{"formula": "Al1 Si1 Sr1", "sg": "P4/nmm", "case": "lattice parameters set to CaAlSi values", "observed": "unstrained Al1 Si1 Sr1 (phase not stated): band gap 0 eV (a metal, no gap)", "xc": "r2SCAN", "calculated band gap E_g [eV]": 0.00}
{"formula": "B11 TiAg", "sg": "P4/nmm", "case": "+3.6% shear strain between [100] and [001]", "xc": "OFR2", "calculated band gap E_g [eV]": 0.00}
{"formula": "WZ indium(III) arsenide", "case": "-1% strain applied along the [112̄0] axis", "observed": "InAs (wurtzite, P63mc): band gap 0.48 eV (nanostructure, 10 K, polarized photocurrent spectroscopy)", "xc": "PBEsol", "calculated band gap E_g [eV]": 0.00}
{"formula": "C1 Si5", "sg": "P6̄m2", "case": "-3% strain applied along the [11̄00] axis", "xc": "MVS", "calculated band gap E_g [eV]": 0.00}
{"formula": "Ge2 O6 Sn1", "sg": "Ima2", "xc": "mBJ", "calculated band gap E_g [eV]": 4.41}
{"formula": "ferroelectric LN", "observed": "optical gap 3.7 eV (298 K)", "xc": "LDA", "calculated band gap E_g [eV]": 3.51}
{"formula": "H1 I1 O1 Sr1", "sg": "P6₃mc", "case": "under 3 GPa", "xc": "HLE17", "calculated band gap E_g [eV]": 5.21}
{"formula": "Sc2PdCuAl4", "sg": "Amm2", "case": "on the lattice of Y2PdCuAl4", "xc": "HSE06", "calculated band gap E_g [eV]": 0.00}